DFT results

Crystal, Space group, Case, Functional, Volume [Å³/atom], experiment
Ge1 N4 Si2, "R3m, no. 160", +1.2% biaxial strain parallel to (11-20), SevenNet-0 (machine-learned potential), 9.2, -
As1 In3 P1 Sb1, "Imm2, no. 44", +0.75% biaxial strain parallel to (100), AM05, 30.2, -
Bi2 Sn2 Te5, "R3m, no. 160", -, rev-vdW-DF2, 34.4, -
Ga2 Ge1 Te4, "R3m, no. 160", +0.8% biaxial strain parallel to (0001), rev-vdW-DF2, 27.3, -
Fe3CoPt3Ni5, Pmm2, +2% biaxial strain in the (001) plane, EAM (force field), 11.7, -
demicheleite-(Br) (bismuth sulfobromide), "Pnma, no. 62", -, PBE+D3(BJ), 26.8, volume 26.00 Å³/atom (diffraction)
La2 S1 Se2, "P-6m2, no. 187", +2.4% biaxial strain parallel to (10-10), PET-MAD-S 1.6+D3(BJ) (machine-learned potential), 34.9, -
Cd2Mg2S3Te, P3m1, -, LDA, 24.8, -